## PbGe2SiO8 [P3m1, no. 156]
LDA results
theoretical Eg^dir: 1.205 eV

## Na3F2Cl [C2/m]
PBEsol results
B0: 34 GPa

## Rb [Im-3m]
PBE results
cell volume per atom: 91 Å³/atom
measured: volume = 88.37 Å³/atom (77 K, diffraction)

## aluminium nitride (AlN) [P-6m2, no. 187]
HSE06 results
theoretical bandgap: 1.2 eV
measured: AlN (2H, P63mc): band gap = 6.2 eV (direct)

## barium tantalum iridium oxide Ba2TaIrO6 [P4/mmm, no. 123], biaxially strained by +4.5% in the (001) plane
r2SCAN results
cell volume per atom: 15 Å³/atom

## Sn2OH2 [C2/m, no. 12], biaxially strained by +1.5% in the (010) plane
rev-vdW-DF2 results
largest Sn–ligand distance in the first coordination shell: 2.192 Å
(010) out-of-plane strain: -0.086 %

## ordered Sn0.25Ge0.25Si0.5O2 [C2, no. 5], biaxially strained by -1% in the (010) plane
MACE-MPA-0 (machine-learned potential) results
cell volume per atom: 16 Å³/atom

## ordered MoS1.25Se0.75 [P3m1, no. 156], biaxially strained by -2% in the (0001) plane
rev-vdW-DF2 results
electron effective mass: 0.71 m₀

## TiBrCl [Imma, no. 74]
PBE results
remark: doubtful
direction-averaged hole mass mh (harmonic mean): 3.130 m₀

## ordered LiTa0.5Nb0.5O3 [R-3, no. 148], +4.5% biaxial (0001) strain at constant perpendicular cell length
PBEsol results
direction-averaged hole mass mh (harmonic mean): 2.345 m₀
elastic strain energy: 35.83 meV/atom
average in-plane normal stress (+ tensile, − compressive): 10.99 GPa

## intermetallic Fe9Pt2Pd [P4/mmm, no. 123]
PBE results
magnetization M: 2.1 μ_B/atom

## Rb2PtSi2 [P-3m1]
PBE results
remark: doubtful: the gap is so narrow that the bands may be crossed or inverted
theoretical Eg^dir: 0.184 eV

## ordered In0.2Ga0.8As [I-4, no. 82]
LDA results
remark: doubtful: the gap is so narrow that the bands may be crossed or inverted
theoretical Eg^dir: 0.105 eV
measured: In0.2Ga0.8As (alloy, F-43m): band gap = 1.13 eV (film, 300 K, direct; epitaxial single crystal on (100) GaAs, n = 1e17-1e18 cm-3, electroreflectance)

## ordered InGa0.5Al0.5O3 [R3, no. 146]
SevenNet-0 (machine-learned potential) results
wavenumber of the lowest-lying optical phonon at the Brillouin zone centre (negative if imaginary): 131.1 cm-1

## ordered AlP0.25As0.75 [Pmm2, no. 25], biaxially strained by +3% in the (001) plane
PBEsol+D3(BJ) results
electron effective mass: 0.34 m₀

## ordered In0.75Ga0.25Se0.5S0.5 [R3m, no. 160], biaxially strained by +0.8% in the (0001) plane
rev-vdW-DF2 results
remark: doubtful: the gap is so narrow that the bands may be inverted
electron effective mass: 0.10 m₀